Crystal; Space group; System; Theory; Remark; Result; experiment
BaCu2O3; Cmmm; +1% biaxial strain in the (001) plane; r2SCAN meta-GGA; -; "unit-cell edge length a 4.021 angstrom; cell length b 11.70 angstrom; lattice parameter c 3.854 angstrom; density 5.721 g/cm^3; average nearest-neighbor distance 2.040 angstrom; shortest Ba nearest-neighbour distance 2.785 angstrom"; -
Co₅Pd; P3̄m1; -; DFT (PBEsol); -; "unit-cell edge length a 2.530 angstrom; lattice parameter c 12.20 angstrom; density 9.849 g/cm^3; average nearest-neighbor distance 2.446 angstrom"; -
RbReO₄; I4₁/a; -; r2SCAN meta-GGA; -; "unit-cell edge length a 5.889 angstrom; lattice parameter c 12.99 angstrom; density 4.947 g/cm^3; average nearest-neighbor distance 1.927 angstrom; shortest Rb nearest-neighbour distance 2.913 angstrom; longest Rb bond length in the first coordination shell 2.994 angstrom"; a = 5.833, c = 13.254 Å (295 K, neutron powder diffraction), density = 4.99 g/cm³ (H0_4)
SnZrSe₂Te₂; Cm; -; r²SCAN+D3(BJ); -; "unit-cell edge length a 14.86 angstrom; cell length b 3.854 angstrom; lattice parameter c 7.010 angstrom; density 5.832 g/cm^3; average nearest-neighbor distance 2.745 angstrom; conventional unit-cell parameter β 117.9 °"; -
Ag₄Cd₂SnGeS₈; Pm; -; r2SCAN meta-GGA; -; "unit-cell edge length a 6.714 angstrom; cell length b 7.921 angstrom; lattice parameter c 7.149 angstrom; density 4.822 g/cm^3; average nearest-neighbor distance 2.399 angstrom; conventional unit-cell parameter β 90.29 °"; -
SnSi₅CGe₅; P3m1; -; r2SCAN meta-GGA; -; "unit-cell edge length a 3.862 angstrom; lattice parameter c 19.09 angstrom; density 4.272 g/cm^3; average nearest-neighbor distance 2.302 angstrom"; -
PdSe₂; C2/m; -; DFT (PBEsol); -; "unit-cell edge length a 6.496 angstrom; cell length b 3.757 angstrom; lattice parameter c 4.721 angstrom; density 7.620 g/cm^3; average nearest-neighbor distance 2.514 angstrom; conventional unit-cell parameter β 90.07 °"; PdSe2 (distorted pyrite-type orthorhombic, Pbca): density = 6.77 g/cm³
CdSnAsP; C2; -; r2SCAN meta-GGA; -; "unit-cell edge length a 8.390 angstrom; cell length b 12.21 angstrom; lattice parameter c 5.930 angstrom; density 5.209 g/cm^3; average nearest-neighbor distance 2.572 angstrom"; -
V7Ir; I4/mmm; -; r2SCAN meta-GGA; -; "unit-cell edge length a 4.210 angstrom; lattice parameter c 11.92 angstrom; density 8.630 g/cm^3; average nearest-neighbor distance 2.554 angstrom"; -
Nb₃V₃Fe₂; Fmmm; Fmmm ordered phase, 75% dissimilar pairs; r2SCAN meta-GGA; -; "unit-cell edge length a 6.119 angstrom; cell length b 8.497 angstrom; lattice parameter c 8.710 angstrom; density 7.968 g/cm^3; average nearest-neighbor distance 2.618 angstrom"; -
Zr₄NiGaN₂; P6̄m2; ε_biax = -1.5% in the (0001) plane; r2SCAN meta-GGA; -; "unit-cell edge length a 3.213 angstrom; lattice parameter c 13.63 angstrom; density 7.101 g/cm^3; average nearest-neighbor distance 2.401 angstrom; shortest Ni nearest-neighbour distance 2.699 angstrom; longest Ni bond length in the first coordination shell 2.699 angstrom"; -
HfZr; P6̄m2; ε_biax = +1% in the (0001) plane; r2SCAN meta-GGA; -; "unit-cell edge length a 3.251 angstrom; lattice parameter c 5.063 angstrom; density 9.663 g/cm^3; average nearest-neighbor distance 3.152 angstrom; shortest Zr nearest-neighbour distance 3.152 angstrom; longest Zr bond length in the first coordination shell 3.251 angstrom"; -
C6H14O5; C2; -; r²SCAN+D3(BJ); doubtful; "unit-cell edge length a 10.48 angstrom; lattice parameter c 5.072 angstrom"; a = 10.675, b = 7.35, c = 5.197 Å (on the paper's own axes)
TiMoCN; R3m; at 3 GPa; r2SCAN meta-GGA; -; "unit-cell edge length a 3.025 angstrom; lattice parameter c 15.05 angstrom; density 7.093 g/cm^3; average nearest-neighbor distance 2.117 angstrom; shortest C nearest-neighbour distance 2.103 angstrom; longest C bond length in the first coordination shell 2.120 angstrom"; -
YbVO₄; I4₁/amd; -; HSE06 hybrid DFT; -; "unit-cell edge length a 7.002 angstrom; lattice parameter c 6.193 angstrom; density 6.301 g/cm^3; average nearest-neighbor distance 1.788 angstrom"; a = 7.043, c = 6.248 Å (zircon)
V₄SnC₂Se; P6̄m2; -; r2SCAN meta-GGA; -; "unit-cell edge length a 3.156 angstrom; lattice parameter c 11.95 angstrom; density 6.853 g/cm^3; average nearest-neighbor distance 2.225 angstrom"; -
MnAu₆Zn; C2/m; -; DFT (PBEsol); -; "unit-cell edge length a 9.074 angstrom; cell length b 4.018 angstrom; lattice parameter c 7.880 angstrom; density 16.65 g/cm^3; average nearest-neighbor distance 2.794 angstrom; conventional unit-cell parameter β 115.3 °"; -
Cu₂HgSnS₂Se₂; P1; 4 GPa; r2SCAN meta-GGA; -; "unit-cell edge length a 6.793 angstrom; cell length b 6.848 angstrom; lattice parameter c 7.894 angstrom; density 6.385 g/cm^3; average nearest-neighbor distance 2.338 angstrom; shortest Sn nearest-neighbour distance 2.428 angstrom"; -
C₁₀H₄Cl₅NO₂S; P1̄; -; r²SCAN+D3(BJ); -; "unit-cell edge length a 6.612 angstrom; cell length b 10.60 angstrom; lattice parameter c 10.71 angstrom; density 1.824 g/cm^3; average nearest-neighbor distance 1.343 angstrom; shortest S nearest-neighbour distance 1.734 angstrom"; a = 6.65, b = 10.787, c = 10.857 Å (single crystal, 293.5 K, single-crystal X-ray diffraction, on the paper's own axes)
KCN; Cc; 1 GPa; DFT (PBEsol); -; "unit-cell edge length a 7.155 angstrom; density 1.727 g/cm^3; average nearest-neighbor distance 1.708 angstrom; shortest N nearest-neighbour distance 1.176 angstrom; longest N bond length in the first coordination shell 1.176 angstrom; dilatation ΔV/V -5.558 %"; KCN (Fm-3m) at ambient pressure: density = 1.52 g/cm³ (289 K)
Ir3Sn4; R-3m; -; r2SCAN meta-GGA; -; "unit-cell edge length a 4.175 angstrom; lattice parameter c 28.36 angstrom; density 12.23 g/cm^3; average nearest-neighbor distance 2.683 angstrom"; -
tetragonal YSi₂; -; ε_biax = +2.4% in the (001) plane; r2SCAN meta-GGA; -; "unit-cell edge length a 4.072 angstrom; lattice parameter c 13.94 angstrom; density 4.169 g/cm^3; average nearest-neighbor distance 2.584 angstrom; shortest Si nearest-neighbour distance 2.335 angstrom; longest Si bond length in the first coordination shell 2.342 angstrom"; "unstrained YSi2 (alpha-ThSi2 type, I41/amd): a = 4.04, c = 13.42 Å; unstrained YSi2 (tetragonal, I41/amd): density = 4.39 g/cm³ (theoretical density)"
hcp Cd; -; 4.5 GPa; r2SCAN meta-GGA; doubtful: the k-mesh, or the interpolation on it, may be too coarse; "unit-cell edge length a 2.982 angstrom; lattice parameter c 5.232 angstrom; density 9.268 g/cm^3; average nearest-neighbor distance 2.982 angstrom; shortest Cd nearest-neighbour distance 2.982 angstrom; longest Cd bond length in the first coordination shell 3.132 angstrom"; "Cd (distorted hexagonal, P63/mmc) at ambient pressure: density = 8.65 g/cm³; Cd (hcp, P63/mmc) at ambient pressure: a = 2.98, c = 5.63 Å (298 K)"
Fe₄CoGa₅; P4/mmm; ε_biax = +1% in the (001) plane; DFT (PBEsol); -; "unit-cell edge length a 2.880 angstrom; lattice parameter c 14.09 angstrom; density 8.968 g/cm^3; average nearest-neighbor distance 2.474 angstrom; shortest Co nearest-neighbour distance 2.477 angstrom; longest Co bond length in the first coordination shell 2.477 angstrom"; -
Zr₃S₃Se₂Te; P3m1; ε_biax = +0.8% in the (0001) plane; r²SCAN+D3(BJ); -; "unit-cell edge length a 3.780 angstrom; lattice parameter c 18.31 angstrom; density 4.804 g/cm^3; average nearest-neighbor distance 2.647 angstrom; shortest Se nearest-neighbour distance 2.659 angstrom; longest Se bond length in the first coordination shell 2.706 angstrom"; -
TiVSn₂S₈; P2/m; -; r²SCAN+D3(BJ); -; "unit-cell edge length a 5.711 angstrom; cell length b 7.019 angstrom; lattice parameter c 6.229 angstrom; density 3.942 g/cm^3; average nearest-neighbor distance 2.440 angstrom; conventional unit-cell parameter β 90.71 °"; -
CdZrN₂; I4₁/amd; ε_[001] = +1%, uniaxial; HSE06 hybrid DFT; -; "unit-cell edge length a 4.531 angstrom; lattice parameter c 10.09 angstrom; density 7.429 g/cm^3; average nearest-neighbor distance 2.231 angstrom; shortest N nearest-neighbour distance 2.212 angstrom; longest N bond length in the first coordination shell 2.287 angstrom"; -
Hf₂NiCu₃AlGa; P3m1; ε_biax = +0.75% in the (0001) plane; r2SCAN meta-GGA; -; "unit-cell edge length a 4.170 angstrom; lattice parameter c 15.74 angstrom; density 9.851 g/cm^3; average nearest-neighbor distance 2.525 angstrom; shortest Ga nearest-neighbour distance 2.476 angstrom; longest Ga bond length in the first coordination shell 2.538 angstrom"; -
BaSrTiRuO₆; F4̄3m; ε_[111] = +4.5%, uniaxial; r2SCAN meta-GGA; -; "unit-cell edge length a 7.978 angstrom; density 6.159 g/cm^3; average nearest-neighbor distance 2.142 angstrom; shortest Ti nearest-neighbour distance 1.983 angstrom; longest Ti bond length in the first coordination shell 1.983 angstrom; mean lateral strain ε_lat -1.125 %"; -
Pb₂CGe; R3m; ε_[0001] = -0.75%, uniaxial; r2SCAN meta-GGA; -; "unit-cell edge length a 4.099 angstrom; lattice parameter c 20.71 angstrom; density 8.249 g/cm^3; average nearest-neighbor distance 2.423 angstrom; shortest C nearest-neighbour distance 2.290 angstrom; longest C bond length in the first coordination shell 2.454 angstrom"; -
BaBiF₆; R3̄m; 4 GPa; r2SCAN meta-GGA; -; "unit-cell edge length a 7.479 angstrom; lattice parameter c 7.571 angstrom; density 6.252 g/cm^3; average nearest-neighbor distance 2.202 angstrom; shortest Ba nearest-neighbour distance 2.719 angstrom; longest Ba bond length in the first coordination shell 2.874 angstrom"; -
SnGeSe₂; Pmn2₁; ε_[100] = +0.5%, uniaxial; r²SCAN+rVV10; -; "unit-cell edge length a 3.983 angstrom; cell length b 11.23 angstrom; lattice parameter c 4.555 angstrom; density 5.692 g/cm^3; average nearest-neighbor distance 2.653 angstrom; shortest Sn nearest-neighbour distance 2.754 angstrom"; -